Computed values

formula & space group & method & volume [Å³/atom] & lab value \\
\hline
pyrite-type SiP$_2$ & - & optB88-vdW & 16.0 & volume 15.28 Å³/atom (diffraction) \\
rock-salt VO & Fm$\bar{3}$m & PBE & 9.5 & volume 8.74 Å³/atom (diffraction) \\
Bi$_2$I$_4$O$_{13}$ & P2$_1$2$_1$2$_1$ & LAK & 16.4 & volume 15.62 Å³/atom (163 K, diffraction) \\
chalcopyrite CuGaSe2 & I-42d & r²SCAN-L & 22.1 & volume 21.76 Å³/atom (293 K, diffraction) \\